How well do first-principles methods describe C2H12F5N6Sb (C2/m)?

### Volume
| source | value | notes |
|---|---|---|
| r2SCAN+rVV10 | 10.04 Å³/atom | calculated |
| experiment | 10.76 Å³/atom | 295 K, diffraction |